First-principles data

GGA-PBE predicts that La2BiAl3O9 (space group P-3m1) has a stiffness matrix element C33 of 384.0 GPa, a stiffness matrix element C44 of 106.2 GPa, a ν_H of 0.239, a longitudinal acoustic velocity (polycrystalline average) of 7.005 km s⁻¹, a transverse sound velocity v_t of the polycrystalline aggregate of 4.104 km s⁻¹ and a Debye characteristic temperature from elastic data of 608.6 K. r²SCAN+rVV10 gives an atomically thin sheet of WSTe a theoretical E_g (direct) of 1.679 eV. GGA-PBEsol gives ilmenite-type LiNbO3 (space group R-3) (-1.2% biaxial strain in the (10-10) plane) a c-axis lattice parameter of 13.99 Å, a ρ of 4.530 g/cm3, a mean distance to the closest neighbouring atom of 1.926 Å, a shortest Nb nearest-neighbour distance of 1.880 Å, a maximum first-shell bond length around niobium of 2.123 Å and a lattice strain perpendicular to the (10-10) planes of 0.767 %. As measured, unstrained LiNbO3 (R-3) has a = 5.212, c = 14.356 Å (powder, Powder X-ray Rietveld refinement). As measured, unstrained LiNbO3 (trigonal 3m, R3c) has a density of 4.64 g/cm³ (single crystal). GGA-PBEsol predicts that TiCoGd2O6 (space group Fm-3m) has a ρ of 7.955 g/cm3, a mean distance to the closest neighbouring atom of 2.037 Å, an a-axis length of 7.559 Å and a Gd-site bond length averaged over the 12 nearest neighbours of 2.673 Å.